Simulation summary

Pt1 S3 Se1 Ti1 [P3m1] ((0001)-plane biaxial strain: +1.6%) was studied in rVV10, where its lowest optical phonon at the zone centre (negative if imaginary) equals 33.18 cm⁻¹. Bi2 Ca1 O4 [C2/m] was studied in GGA-PBEsol, where its volume equals 17 Å³ per atom. Within HSE, MgCdSe2 [Cm] is found to have a formation energy of -1.1 eV per atom. Cd6 S7 Zn1 [R3m] was studied in GW (G₀W₀@r2SCAN), where its computed smallest direct gap equals 2.185 eV. C1 N1 Nb1 Ti1 [P-3m1] was studied in GGA-PBEsol, where its elastic constant C33 equals 676.1 GPa, its elastic constant C44 equals 138.5 GPa, its Poisson's ratio (Hill average) equals 0.248, its longitudinal speed of sound in a polycrystal equals 8.850 km/s, its transverse speed of sound in a polycrystal equals 5.123 km/s and its elastic Debye temperature equals 772.4 K. In the lab, C1 N1 Nb1 Ti1 (alloy, Fm-3m) shows a Poisson's ratio of 0.22 (sound velocity). In2 Pd1 Sn1 [Cmmm] was studied in HSE, where its density of states within about 0.2 eV of the Fermi level equals 0.385 states/eV per atom and its mean Fermi velocity equals 9.028 10⁵ m/s. Ba2 H2 S1 [I4/mmm] was studied in GGA-PBEsol, where its bulk modulus equals 41 GPa. Pb6SeSTe4 [C2/m] was studied in HISS, where its hole mass (harmonic mean over directions) equals 0.124 m_e and its energy of mixing from Pb3SeTe2 and Pb3STe2 in the P-3m1 structure equals 1.045 meV/atom. Within HSE, ordered Si0.5Ge0.125Sn0.375 [P2] ([001] axis strained by +2.4%, remaining dimensions unchanged) (remark: doubtful) is found to have a computed band gap of 0.2 eV. Within r²SCAN, Ag1 Si3 Sr1 [I4mm] is found to have a resistivity from phonons at 300 K (in the basal plane) of 18.40 μΩ cm, a resistivity from phonons at 300 K (along c) of 94.70 μΩ cm, an electron-phonon coupling constant λ of 0.585 and an electrons' mean free path at 300 K of 7.886 nm. Within r²SCAN, ordered Mg0.4Zn0.6Te [I-4m2] (under uniaxial strain of +1.5% in the [110] direction) is found to have a computed smallest direct gap of 2.004 eV. Pt3 Si1 [Pm-3m] was studied in OFR2, where its volume equals 14 Å³ per atom. Br1 N1 Sr2 [R3m] was studied in GGA-PBEsol, where its shear modulus (Hill average) equals 27.53 GPa, its Young's modulus (Hill average) equals 69.55 GPa, its elastic constant C11 equals 91.00 GPa, its elastic constant C12 equals 33.69 GPa and its elastic constant C13 equals 22.75 GPa. Cd3 Hg1 S3 Se1 [R3m] was studied in B3LYP (remark: without LO-TO splitting), where its highest zone-center phonon frequency equals 281 cm⁻¹. Au4 Mg2 S7 Se1 [P1] was studied in r²SCAN, where its formation energy equals -0.5 eV per atom. Within r²SCAN, omega-phase Ti (under uniaxial strain of +1.5% in the [0001] direction) is found to have a lattice constant a of 4.556 Å, a lattice constant c of 2.867 Å, a density of 4.627 g/cm³, a mean distance to the nearest neighbour of 2.709 Å, a shortest distance from Ti to its first shell of neighbours of 2.630 Å and a longest distance from Ti to its first shell of neighbours of 2.995 Å. When unstrained Ti (α, hexagonal, P63/mmc) is measured, the density is 4.5 g/cm³. When unstrained Ti (ω, P6/mmm) is measured, a = 4.625, c = 2.813 Å.